First-principles data

RPBE gives a nanosheet of GeSb2Se2Te2 an average electron effective mass of 0.14 m0. PBEsol gives ScAlO3 (scandium aluminate) in Imma, orthorhombic an average electron effective mass of 1.62 m0. PBE+D3(BJ) gives BiSeI (bismuth selenoiodide) in Pnma, orthorhombic (uniaxially strained by +1.6% along [010]) an average electron effective mass of 0.27 m0. PBEsol predicts that spinel Y2CdS4 (at 1.5 GPa) has an average electron effective mass of 0.22 m0. AM05 gives YInAlN3 in P3m1 an average electron effective mass of 0.43 m0. r2SCAN predicts that Pb2HfTiO6 in Fm-3m, cubic (biaxial ε_∥ = +1%, (001) plane) (remark: doubtful) has an average electron effective mass of 0.90 m0. PBEsol predicts that HfZr2SiO8 in P2/m, monoclinic has an average electron effective mass of 0.66 m0. LDA predicts that SnGeN2 in Ima2 (-2.25% biaxial strain in the (001) plane) has an average electron effective mass of 0.26 m0. revPBE gives alpha-sodium aluminate (uniaxially strained by +1% along [1-100]) an average electron effective mass of 0.39 m0. PBEsol predicts that HfZr3S8 in P-4m2 has an average electron effective mass of 0.17 m0. rSCAN predicts that GeSiO4 in C2 (-1.5% uniaxial strain along [001], other dimensions held) has an average electron effective mass of 0.61 m0. PBEsol predicts that MgZnO2 in Pm (+1% biaxial strain in the (010) plane) has an average electron effective mass of 0.25 m0. r2SCAN predicts that Ge6SiO8 in P6_3mc, hexagonal (remark: doubtful) has an average electron effective mass of 0.59 m0. GFN1-xTB (tight binding) predicts that HfSi5C6 in P3m1 (remark: doubtful) has an average electron effective mass of 8.35 m0. PBE predicts that ScN (scandium nitride) in F-43m, cubic (constrained to the GaN lattice) has an average electron effective mass of 0.80 m0. PBEsol predicts that MgIr2O4 in Fd-3m, cubic (biaxial ε_∥ = +3%, (001) plane) (remark: doubtful) has an average electron effective mass of 0.52 m0. PBE gives Al5PAs4 in R3m an average electron effective mass of 0.32 m0. PBEsol predicts that CaPbTi2O6 in I-42m, tetragonal (remark: doubtful) has an average electron effective mass of 0.81 m0. PBEsol predicts that Mg3CdZn2O6 in Cm, monoclinic has an average electron effective mass of 0.24 m0. r2SCAN predicts that TiSiC2 in Cm (+1.6% biaxial strain in the (001) plane, other dimensions held) (remark: doubtful) has an average electron effective mass of 0.64 m0. PBE gives SnSiO4 in P21 (+3% biaxial strain in the (001) plane, other dimensions held) an average electron effective mass of 0.63 m0. PBE predicts that Hf2GeO6 in Immm, orthorhombic has an average electron effective mass of 0.53 m0. PBEsol predicts that Al2AsSb in Cm has an average electron effective mass of 0.10 m0. r2SCAN predicts that Ba2CaTi3O9 in Cmmm (+2.4% shear strain between [001] and [100]) (remark: doubtful: the result may have an error that comes from the set-up or the analysis) has an average electron effective mass of 0.63 m0. PBEsol gives a nanosheet of H4MgCdO4 an average electron effective mass of 0.53 m0. rev-vdW-DF2 gives h-boron nitride (uniaxially strained by -1.6% along [11-20]) (remark: doubtful: the cell may not be fully relaxed) an average electron effective mass of 0.52 m0. r²SCAN+rVV10 gives Ga2SeS in P3m1, trigonal (biaxial ε_∥ = -3%, (0001) plane) (remark: doubtful) an average electron effective mass of 0.48 m0. LDA predicts that wurtzite ZnS in P63mc (+3% uniaxial strain along [1-100]) has an average electron effective mass of 0.17 m0. Measurements on unstrained ZnS (P63mc) find an electron mass of 0.28 m_e (experimental value quoted from Madelung's 1992 compilation). MS2 predicts that a sheet of GaSe (remark: doubtful) has an average electron effective mass of 0.17 m0. PBEsol gives Pb3In2O6 in I4/mmm, tetragonal an average electron effective mass of 0.46 m0. r2SCAN predicts that ZnCdIn4Se8 in C2 (-0.5% uniaxial strain along [001]) has an average electron effective mass of 0.15 m0. PBEsol predicts that cubic barium zirconate in Pm-3m, cubic (uniaxially strained by +0.75% along [001]) has an average electron effective mass of 0.48 m0.